Simulation summary

* TbCr$_6$Ge$_6$ (space group Amm2, #38): DFT (r2SCAN) shear modulus 79 GPa, Young's modulus 179 GPa
* ZrPtGe (space group Pnma, #62): DFT (r2SCAN) volume 17.1 Å³/atom; vs experimental value: volume = 16.91 Å³/atom (295 K, diffraction)
* CrTi$_3$Te$_6$ (space group R$\bar{3}$, #148): DFT (r2SCAN) shear modulus 29 GPa, Young's modulus 70 GPa
* KBaBO3 (space group C2/m), (001) surface: DFT (r2SCAN) (remark: may be polar) surface energy 0.82 J/m2
* Cs2IrOCl5 (space group Cmcm), (001) surface: DFT (r2SCAN) surface energy 0.11 J/m2
* Ca2LaZn (space group Cmcm): r2SCAN+rVV10 bulk modulus 25 GPa
* Ba$_4$In$_2$Te$_2$Se$_5$ (space group P4/mbm, #127): DFT (r2SCAN) lattice thermal conductivity in its best direction at 300 K by the Boltzmann equation in r2SCAN 0.84 W/(m K)
* Cu$_2$CdSiS$_4$ (space group Pmn2$_1$, #31): r2SCAN+rVV10 bulk modulus 84 GPa
* Ti2Sn3O10 (space group P21): DFT (r2SCAN) calculated least direct gap 2.36 eV
* orthorhombic Ca$_2$Si (space group Pnma, #62): hybrid DFT (HSE06) calculated band gap 0.74 eV; vs experimental value: band gap = 0.9 eV (298 K)
* Ga8SbAs7 (space group F-43m), temperature: 300, mass of: Sb, mass: 74.9: Boltzmann equation in r2SCAN, with Sb's mass set to 74.9 share of the heat-carrying phonons' scattering that is by four-phonon collisions at 300 K by the Boltzmann equation in r2SCAN, with one element's mass changed 8.8 %, free path beyond which half of the heat is carried at 300 K by the Boltzmann equation in r2SCAN, with one element's mass changed 167.1 nm, lattice thermal conductivity along a at 300 K by the Boltzmann equation in r2SCAN, with one element's mass changed 29.80 W/(m K), lattice thermal conductivity along b at 300 K by the Boltzmann equation in r2SCAN, with one element's mass changed 29.80 W/(m K), lattice thermal conductivity along c at 300 K by the Boltzmann equation in r2SCAN, with one element's mass changed 29.80 W/(m K)
* BeSnAsP (010) surface (space group Cc, #9): DFT (r2SCAN) ionization energy 5.23 eV